Q: What does optB86b-vdW give for zinc blende cadmium(II) selenide (space group F-43m, #216) (under uniaxial strain of -3% in the [110] direction) (remark: without LO-TO splitting)?
A: The maximum zone-center phonon frequency (no LO-TO splitting) is 169 cm⁻¹.
Experimentally, unstrained CdSe (zincblende, F-43m) has a zone-centre TO phonon of 169 cm⁻¹ (300 K).

Q: What does WC give for IrB (space group P63/mmc)?
A: The density of states within about 0.2 eV of the Fermi energy is 0.149 states/eV per atom.

Q: What does r2SCAN meta-GGA give for hcp cobalt metal (space group P63/mmc, #194) (under uniaxial strain of +1% in the [1-100] direction)?
A: The average volume per atom is 10.6 Å^3/atom.
Measurements on unstrained Co (P63/mmc) find a volume of 11.08 Å³/atom (diffraction).

Task: estimate the DFT (PBEsol) result for Rb4SeTe (space group R-3m, #166) (biaxially strained by -1.2% in the (11-20) plane).
Answer: low-frequency dielectric constant 6.1

Q: What does DFT (PBEsol) give for Lu2NbVO8 (space group I-4, #82)?
A: The highest zone-center phonon frequency of the computed cell is 803.8 cm⁻¹.

Task: estimate the HSE06 hybrid DFT result for zinc diarsenide (space group I4122, #98).
Answer: computed smallest valence-to-conduction band gap at the same k-point 1.491 eV
Measurements on ZnAs2 (monoclinic, P21/c) find a band gap of 1.05 eV (exciton optical spectroscopy).

Q: What does mBJ give for Al2NP (space group P3m1) (+1.6% biaxial strain in the (11-20) plane) (remark: doubtful: so small a gap may close between the k-points)?
A: The computed bandgap is 0.09 eV.

Q: What does r2SCAN meta-GGA give for Pt3Cu2 (space group R-3m, #166)?
A: The frequency of the lowest Γ-point optical mode (negative values denote imaginary frequencies) is 45.10 cm⁻¹.

Task: estimate the r2SCAN meta-GGA result for Cs2PbCl2At2 (space group I4/mmm) (at 1.5 GPa).
Answer: length of lattice vector a 5.600 Å, cell parameter along the c axis 18.77 Å, D_calc 5.439 g/cc, average distance from each atom to its closest neighbor 3.173 Å, shortest bond length from Cs to its first coordination sphere 3.655 Å and maximum first-shell bond length around cesium 4.061 Å

Task: estimate the r2SCAN meta-GGA result for CsPb2F5 (space group I4/mmm, #139) (under uniaxial strain of -1.6% in the [100] direction) (remark: without LO-TO splitting).
Answer: maximum zone-center phonon frequency (no LO-TO splitting) 299 cm⁻¹

Task: estimate the r2SCAN meta-GGA result for Zn8Se3Te5 (space group P3m1, #156).
Answer: formation enthalpy -0.64 eV atom⁻¹

Q: What does r2SCAN meta-GGA give for AcRhH6 (space group R-3m, #166) (biaxially strained by -2% in the (0001) plane) (remark: without LO-TO splitting)?
A: The maximum zone-center phonon frequency (no LO-TO splitting) is 2012 cm⁻¹.

Task: estimate the r2SCAN+D3(BJ) result for BiPSe3 (space group R3m, #160) (at 3 GPa).
Answer: average volume per atom 23.1 Å^3/atom

Q: What does r2SCAN+D3(BJ)+SOC give for zinc blende mercuric telluride (biaxially strained by +1.5% in the (110) plane)?
A: The average volume per atom is 35.0 Å^3/atom.
In experiments on unstrained HgTe (F-43m), the volume is 34.01 Å³/atom (diffraction).

Task: estimate the DFT (PBEsol) result for Sc2HfN (space group Immm, #71).
Answer: frequency of the lowest Γ-point optical mode (negative values denote imaginary frequencies) 159.4 cm⁻¹, electron-phonon coupling parameter 0.358 and electron mean free path (EMFP) at 300 K 4.239 nm

Q: What does DFT (PBEsol) give for TiMoSi (space group P-62m, #189) (remark: doubtful: the average over energy may be far from the value at the Fermi level itself, and can even change the other way)?
A: The density of states within about 0.2 eV of the Fermi energy is 0.926 states/eV per atom.